Simulation summary

compound, symmetry, case, functional, remark, electron affinity [eV], experimental value
ZnSe, -, "slab model of the (110) surface, thickness: approx. 8 Å", GGA-PBEsol, -, 3.80, -
CdTeMoO6, P-421m, "sheet, 2 layers", HSE06@PBE, -, 4.44, -
alpha-Ga2O3, -, "(0001)-oriented surface, slab thickness = 4.5 Å", AM05, -, 3.63, Ga2O3 (C2/m): electron affinity 4 eV
ordered Cd0.2Zn0.8Se, R3m, "(11-20)-oriented surface, slab thickness = 8.1 Å", DFT-LDA, -, 4.07, -
cuprite Cu2O, -, "(111)-oriented surface, slab thickness = 7.3 Å", HSE03, -, 3.86, "Cu2O (cuprite, Pn-3m): electron affinity 3.2 eV"
AlN, Fm-3m, "(110) surface, 21.5 Å film", BLYP, -, 2.93, "AlN (wurtzite, P63mc): electron affinity 1.9 eV (298 K)"
M-YTaO4, C2/c, "(010)-oriented surface, slab thickness = 11.1 Å", BLYP, -, 3.06, -
hexagonal antiperovskite Ba3NSb, P63/mmc, "(11-20)-oriented surface, slab thickness = 7.6 Å", RPBE, -, 0.59, -
CaH4CdO4, -, 2D sheet, RPBE, -, 1.54, -
fluorite CdF2, Fm-3m, "(110) surface, 9.5 Å film", r2SCAN+D3(BJ), -, 4.00, "CdF2 (fluorite, Fm-3m): electron affinity 4 eV (single crystal, photoemission yield)"
GeS, -, 2D sheet, HSEsol, -, 3.11, -
HfO2, Pca21, "(100)-oriented surface, slab thickness = 10.6 Å", GGA-PBE, -, 2.87, HfO2 (phase not stated): electron affinity 2.5 eV
Cs2O, R-3m, "(11-20)-oriented surface, slab thickness = 10.7 Å", r2SCAN meta-GGA, -, 1.22, Cs2O (R-3m): electron affinity 0.6 eV (approximate)
K2MgCl4, I4/mmm, "(100)-oriented surface, slab thickness = 4.9 Å", HSE06@PBE, -, 1.47, -
SnSiO4, Pmn21, "(100) surface, 4.5 Å film", GGA-PBEsol, doubtful: the cell's symmetry or starting geometry may have kept it from a lower structure, 6.80, -
ordered SnS1.5Se0.5, Pmc21, "2D sheet, 2L", PBE+D3(BJ), doubtful, 5.22, -
Li3As, P6/mmm, "(11-20)-oriented surface, slab thickness = 9.0 Å", GGA-PBE, -, 2.89, -
MgPbSSe, R3m, "(11-20)-oriented surface, slab thickness = 6.1 Å", DFT-LDA, -, 4.15, -
HfSiSe, P4/nmm, "(100)-oriented surface, slab thickness = 7.1 Å", GGA-PBE, -, 4.66, -
zinc-blende Si0.5Ge0.5, -, "(110)-oriented surface, slab thickness 4.0 Å, H-passivated", GGA-PBEsol, -, 2.86, -
ilmenite-type ZnGeO3, R-3, "(11-20) surface, 10.1 Å film", DFT-LDA, -, 5.93, -
rutile ZnF2, P42/mnm, "(110)-oriented surface, slab thickness = 13.6 Å", PBE+D3(BJ), -, 5.01, -
LaSbTe, P4/nmm, "(100)-oriented surface, slab thickness = 8.7 Å", DFT-LDA, -, 4.43, -
Ge, -, "(001)-oriented surface, slab thickness 5.7 Å, H-passivated", PBE0@PBE, -, 2.37, -